Simulation summary

DFT (PBEsol) predicts that BRe (space group I41/amd) has a volume of 10.0 Å³ per atom.
DFT (PBEsol) predicts that TiPdNiAl (space group F-43m) has a volume of 13.6 Å³ per atom.
DFT (PBEsol) gives CaMgN3P (space group Cm) (1/1 superlattice) a volume of 12.3 Å³ per atom.
PET-OMat-S (machine-learned potential) gives VCrB2 (space group Amm2) (1 + 1 superlattice) a volume of 8.7 Å³ per atom.
r2SCAN meta-GGA gives AlCu2GaO4 (space group P2/c) (2/2 superlattice) a volume of 10.4 Å³ per atom.
PET-OMAD-S (machine-learned potential) gives Ir2Rh2Y3Zr (space group P4mm) (2/2 superlattice) a volume of 18.9 Å³ per atom.
r2SCAN meta-GGA gives Fe2Pt3Ni (space group P4/mmm) a volume of 13.6 Å³ per atom.
r2SCAN meta-GGA gives AlAuHf2 (space group I4/mmm) a volume of 18.6 Å³ per atom.
AFQMC gives cubic perovskite CaO3Zr a volume of 13.8 Å³ per atom. Measurements on it find a volume of 12.99 Å³/atom (diffraction).
SevenNet-0 (machine-learned potential) gives CrVW6 (space group Pmmm) (1/1 superlattice) a volume of 15.4 Å³ per atom.
HSE06 hybrid DFT predicts that AgAu8CuIn2 (space group Pmmm) (1/1 superlattice) has a volume of 17.8 Å³ per atom.
r2SCAN meta-GGA gives B2Ir2Sr (space group Fddd) a volume of 15.4 Å³ per atom. Measurements on it find a volume of 15.19 Å³/atom (diffraction).
r2SCAN meta-GGA predicts that Nb5Ta (space group P-3m1) has a volume of 18.0 Å³ per atom.
DFT (PBEsol) gives beta-cristobalite-type GeO2 (space group I-42d) (remark: doubtful: two programs disagree under PBEsol) a volume of 16.1 Å³ per atom. In experiments on GeO2 (P42/mnm), the volume is 9.22 Å³/atom (diffraction).
MACE-MPA-0 (machine-learned potential) gives AgTi2Zr2 (space group Cmmm) (1/1 superlattice) a volume of 19.7 Å³ per atom.
r2SCAN meta-GGA predicts that Ti6TaNb (space group Pmm2) (1 + 1 superlattice) has a volume of 17.4 Å³ per atom.
MACE-MPA-0 (machine-learned potential) gives CoHf2Pt (space group P21/m) a volume of 17.4 Å³ per atom.
MACE-MPA-0 (machine-learned potential) gives CrHf2Zn (space group P4/mmm) a volume of 17.6 Å³ per atom.
PET-OMAD-S (machine-learned potential) gives Au2BiIn (space group Amm2) a volume of 22.1 Å³ per atom.
r2SCAN+D3(BJ) gives SSeSn (space group P-3m1) (2/2 superlattice) a volume of 24.6 Å³ per atom.
r2SCAN meta-GGA predicts that Bi2CuFe3Sb2Te4 (space group P1) (2/2 superlattice) (remark: not the ground state) has a volume of 30.4 Å³ per atom.
r2SCAN meta-GGA gives D022 NbPd3 (space group I4/mmm) a volume of 15.3 Å³ per atom. Measurements on it find a volume of 14.90 Å³/atom (diffraction).
HSE06 hybrid DFT predicts that CaO6SrTi2 (space group P4/mmm) (2/2 superlattice) has a volume of 11.6 Å³ per atom.
r2SCAN meta-GGA gives Ag2BrClCsI (space group Pmmn) (2/2 superlattice) a volume of 35.9 Å³ per atom.
DFT (PBEsol) gives AlBi2GaSn (space group P4/mmm) (2/2 superlattice) a volume of 25.6 Å³ per atom.
DFT (PBEsol) gives Ge2N4OSSi2 (space group Cm) (1/1 superlattice) a volume of 13.7 Å³ per atom.
SevenNet-0 (machine-learned potential) gives ScGa2 (space group P6/mmm) a volume of 17.8 Å³ per atom. When ScGa2 (Imma) is measured, the volume is 18.06 Å³/atom (diffraction).
HSE06 hybrid DFT predicts that MnP-type PdSn has a volume of 19.3 Å³ per atom. Measurements on it find a volume of 18.74 Å³/atom (diffraction).
revTPSS gives SSeY (space group Pmmm) (1/1 superlattice) a volume of 23.9 Å³ per atom.
HISS gives Co3Ge2PtSi2Zr2 (space group Pm) (2/2 superlattice) a volume of 14.1 Å³ per atom.
r2SCAN meta-GGA predicts that SnPbMg2Se2Te2 (space group P3m1) (2 + 2 superlattice) has a volume of 32.1 Å³ per atom.
WC predicts that As4HgMg4Zn (space group P3m1) (1/1 superlattice) has a volume of 20.7 Å³ per atom.